DFT results

formula	symmetry	case	lab value	method	remark	result
HfTiZnCu	P4mm	-	-	DFT (PBEsol)	without LO-TO splitting	highest Γ-point phonon frequency 261 cm^-1
Sr2CdI6	P-31m	pressure: 4.5 GPa	-	HSE06+D3	-	volume 36 Å^3/atom
RhAlCu6	P4/mmm	-	-	DFT (PBEsol)	-	volume 12 Å^3/atom
ZrPd2O6	P-31m	-1% strain applied along the [1-100] axis	-	DFT (PBEsol)	-	volume 11 Å^3/atom
LiPtAl2	Fm-3m	-	-	r2SCAN meta-GGA	-	λe-ph 0.310; electronic mean free path ℓ at 300 K 18.63 nm
wurtzite AlSb	P63mc	+1.5% biaxial strain in the (0001) plane	unstrained AlSb (F-43m): volume 28.86 Å³/atom (diffraction)	PBEsol+D3	-	volume 29 Å^3/atom
hafnium diselenide (HfSe2)	R-3m	pressure: 1 GPa	HfSe2 (P-3m1): band gap 1.13 eV (n-type)	DFT-LDA	-	calculated E_gap 0.0 eV
L12 Fe3Pt	Pm-3m	-1.5% (111) biaxial strain	-	MACE-MPA-0 (machine-learned potential)	-	lowest optical-branch frequency at the BZ center (negative for an imaginary mode) 131.1 cm^-1
VSi2I6	C2/m	-	-	r2SCAN+rVV10	-	net magnetization 0.3 Bohr magnetons per atom
calcium trisulfide (CaS3)	Aea2	-2.25% (001) biaxial strain	-	r2SCAN meta-GGA	-	volume 22 Å^3/atom
NbRh2Al3	P4/mmm	-	-	DFT-LDA	without LO-TO splitting	highest Γ-point phonon frequency 405 cm^-1
Ti2PdNi3Al2	P-4m2	-	-	WC	-	density of electronic states g(E) within roughly 0.2 eV on either side of the Fermi level 0.840 states/eV per atom
Sn2PbSi5	P-42m	-2.25% strain applied along the [001] axis	-	r2SCAN meta-GGA	-	lowest optical-branch frequency at the BZ center (negative for an imaginary mode) 58.97 cm^-1
ordered ZnS0.5Te0.5	R3m	+1% (10-10) biaxial strain	-	PET-OMAD-S+D3(BJ) (machine-learned potential)	-	volume 23 Å^3/atom
SrPbFeNbO6	F-43m	-	-	r2SCAN meta-GGA	not the ground state; doubtful: two programs disagree under PBEsol	volume 13 Å^3/atom
K6Cu2IBr3	C2	using the K6Au2IBr3 cell parameters	-	r2SCAN meta-GGA	-	lowest optical-branch frequency at the BZ center (negative for an imaginary mode) 44.29 cm^-1
ordered Mg0.5Zn0.5O	P-4m2	uniaxially strained by +2% along [001], zero transverse strain	-	BLYP	-	strain energy Es 2.474 meV atom⁻¹; uniaxial normal stress (compression negative) 3.003 GPa
kesterite silver zinc tin sulfide	-	-	-	PBEsol+D3(BJ)	-	lowest optical-branch frequency at the BZ center (negative for an imaginary mode) 13.51 cm^-1
V3WSi2C2	P3m1	-	-	PET-OMat-S (machine-learned potential)	-	volume 12 Å^3/atom
Sc2Al3	P4/m	-	-	DFT (PBEsol)	-	heat of formation -0.4 eV atom⁻¹
Ta4Cr3	P6/mmm	+1.2% strain applied along the [0001] axis	-	PET-OMat-S (machine-learned potential)	-	volume 16 Å^3/atom
Zn2SnTe2Se2	P2	-	-	HISS	-	calculated minimum vertical band gap 0.968 eV
Cu2ZnPbS4	I-42m	-	-	r2SCAN meta-GGA	-	volume 21 Å^3/atom
HfW2N3	R32	-	-	PET-MAD-S 1.6 (machine-learned potential)	-	heat of formation -0.8 eV atom⁻¹